ZrHf2CN2 (P3m1), Mo(Hf) (next to 3 C and 3 N), substituted fraction x = 1/8; r2SCAN; lattice parameter along the a axis 3.238 angstrom; c 7.905 angstrom; average distance from the impurity site to the 6 nearest atoms 2.315 angstrom; volume change per atom -1.133 %
ordered Sc0.5In0.25Ga0.25N (Pmm2); PBE; lattice parameter along the a axis 3.207 angstrom; lattice constant b 4.555 angstrom; c 6.320 angstrom
ordered Cd2Sn0.5Si0.5O4 (F-43m), Al(Cd), 25% Al doping; PBE; lattice parameter along the a axis 8.945 angstrom; average distance from the impurity site to the 6 nearest atoms 2.058 angstrom; volume change per atom -5.335 %
CaCu5-type Co5Y, Fe(Co) (6-fold site), 10% Fe doping; PBEsol; lattice parameter along the a axis 4.862 angstrom; c 3.888 angstrom; average distance from the impurity site to the 6 nearest atoms 2.407 angstrom; volume change per atom 0.752 %
ordered Ge0.5Si0.5C (P-4m2), Bi(Ge), substituted fraction x = 1/8; PBE; lattice parameter along the a axis 3.207 angstrom; c 4.563 angstrom; average distance from the impurity site to the 4 nearest atoms 2.196 angstrom; volume change per atom 2.810 %
In3Ga3As4Sb2 (P3m1), Te substituting for Sb (next to 4 Ga), 1 in 6; PBEsol; lattice parameter along the a axis 4.282 angstrom; c 20.94 angstrom; average distance from the impurity site to the 4 nearest atoms 2.739 angstrom; volume change per atom 0.850 %
TiRu2Nb (Fm-3m); PBEsol; lattice parameter along the a axis 6.187 angstrom; crystal density 9.619 g/cc; mean NN distance 2.679 angstrom; closest atom–atom distance 2.679 angstrom
ZnCd2Te3 (P3m1); PBEsol; lattice parameter along the a axis 4.473 angstrom; c 11.01 angstrom
InGaSe2 (Pmn21), Pb substituting for In, 25% Pb; PBEsol; lattice parameter along the a axis 3.997 angstrom; lattice constant b 4.287 angstrom; c 10.95 angstrom; average distance from the impurity site to the 4 nearest atoms 2.878 angstrom; volume change per atom -0.755 %
LaTe3 (lanthanum tritelluride), S(Te) (5-fold site) in a sheet, substituted fraction x = 1/24; PBE; lattice parameter along the a axis 4.413 angstrom; distance between the outermost atomic planes 9.550 angstrom; average distance from the impurity site to the 5 nearest atoms 3.151 angstrom; relative change in area per atom -0.764 %
SiSe2 (silicon(IV) selenide) (Ibam), B(Si), 25% B doping; PBE+D3(BJ); lattice parameter along the a axis 5.211 angstrom; lattice constant b 10.03 angstrom; c 5.729 angstrom; average distance from the impurity site to the 4 nearest atoms 2.078 angstrom; volume change per atom -7.181 %
SnC (tin monocarbide) (P6_3mc), B(C) (site 2 of 2), 25% B doping; r2SCAN; lattice parameter along the a axis 3.583 angstrom; c 11.96 angstrom; average distance from the impurity site to the 4 nearest atoms 2.263 angstrom; volume change per atom 3.377 %
ordered In0.25Al0.75As (P-43m); PBE; lattice parameter along the a axis 5.839 angstrom
ordered Hf0.5Zr0.5O2 (P-4m2), Ta(Hf), substituted fraction x = 1/4; PBEsol; lattice parameter along the a axis 3.577 angstrom; c 5.110 angstrom; average distance from the impurity site to the 4 nearest atoms 1.977 angstrom; volume change per atom -0.433 %
RuB2-type osmium diboride; r2SCAN; lattice parameter along the a axis 2.881 angstrom; lattice constant b 4.695 angstrom; c 4.081 angstrom; vs experiment: a = 2.872, b = 4.684, c = 4.096 Å (diffraction, on the paper's own axes)
ordered Si0.5Ge0.4Sn0.1 (Imm2), S(Ge) (next to 4 Ge), substituted fraction x = 1/20; r2SCAN; lattice parameter along the a axis 3.981 angstrom; lattice constant b 3.997 angstrom; c 28.32 angstrom; average distance from the impurity site to the 4 nearest atoms 2.529 angstrom; volume change per atom 0.277 %
AlTa3C2 MAX phase; PBE; lattice parameter along the a axis 3.101 angstrom; c 19.26 angstrom; vs experiment: a = 3.09, c = 19.16 Å
AuScSi (P-6m2), Ti(Sc) (site 1 of 2), 25% Ti doping; r2SCAN; lattice parameter along the a axis 4.218 angstrom; c 6.715 angstrom; average distance from the impurity site to the 14 nearest atoms 2.948 angstrom; volume change per atom -2.608 %
NbS (niobium(II) sulfide) (P-6m2); r2SCAN; lattice parameter along the a axis 3.298 angstrom; c 3.312 angstrom; vs experiment: a = 3.32, c = 3.23 Å (WC type, S-poor, in equilibrium with Nb, X-ray powder diffraction)
NbSn2S6 (P-3m1), Se substituting for S (site 1 of 3), 1 in 24; rVV10; lattice parameter along the a axis 3.643 angstrom; c 17.63 angstrom; average distance from the impurity site to the 3 nearest atoms 2.705 angstrom; volume change per atom 0.821 %
Ga2InYN4 (I-4); r2SCAN; lattice parameter along the a axis 4.895 angstrom; c 9.287 angstrom
Lu2Pd2In (P4/mbm), Cu substituting for Pd, 25% Cu; PBEsol; lattice parameter along the a axis 7.522 angstrom; c 3.554 angstrom; average distance from the impurity site to the 9 nearest atoms 2.846 angstrom; volume change per atom -1.213 %
TaS2 (tantalum disulphide), sheet; PBEsol; lattice parameter along the a axis 3.296 angstrom; distance between the outermost atomic planes 3.115 angstrom
PbMgSeTe (R3m); PBE; lattice parameter along the a axis 4.271 angstrom; c 21.38 angstrom
ordered Ge0.25Si0.75C (P3m1), N(C) (site 4 of 4), substituted fraction x = 1/16; PBEsol; lattice parameter along the a axis 3.113 angstrom; c 10.16 angstrom; average distance from the impurity site to the 4 nearest atoms 1.931 angstrom; volume change per atom -0.449 %
Li3CrO4 (lithium chromate(V)) (Pmn2_1), F(O) (site 2 of 3), 6.25% F doping; PBEsol; lattice parameter along the a axis 6.289 angstrom; lattice constant b 5.438 angstrom; c 4.871 angstrom; d_avg (doped site to nearest atom) 1.906 angstrom; volume change per atom 0.098 %
CdAl2Se4 (cadmium aluminum selenide) (I4_1/amd), Hg(Cd), substituted fraction x = 1/4; PBEsol; lattice parameter along the a axis 7.662 angstrom; c 10.81 angstrom; average distance from the impurity site to the 4 nearest atoms 2.613 angstrom; volume change per atom 0.204 %
O3-TiNaO2, Zr(Ti), substituted fraction x = 1/7; PBE; lattice parameter along the a axis 3.051 angstrom; c 16.64 angstrom; average distance from the impurity site to the 6 nearest atoms 2.124 angstrom; volume change per atom 3.647 %
BeO (beryllium monoxide) (P4_2/mnm); r2SCAN; lattice parameter along the a axis 4.612 angstrom; c 2.686 angstrom; vs experiment: a = 4.75, c = 2.74 Å (β, high-temperature phase, prepared at 2100 C, X-ray diffraction)
As2S3 (arsenious sulfide) (C2/m), Sn(As) (3-fold site), 25% Sn doping; r2SCAN+D3(BJ); lattice parameter along the a axis 13.15 angstrom; lattice constant b 3.570 angstrom; c 9.610 angstrom; average distance from the impurity site to the 3 nearest atoms 2.597 angstrom; volume change per atom 3.578 %
MnP-type NiSi (Pnma), As substituting for Si, 1 in 16; PBE; lattice parameter along the a axis 5.174 angstrom; lattice constant b 3.394 angstrom; c 5.624 angstrom; average distance from the impurity site to the 8 nearest atoms 2.486 angstrom; volume change per atom 1.065 %
Sr3LiSbO6 (R-3c); PBEsol; lattice parameter along the a axis 9.750 angstrom; c 11.20 angstrom; crystal density 5.271 g/cc; mean NN distance 2.153 angstrom; average distance between Sb and its 6 nearest neighbours 2.006 angstrom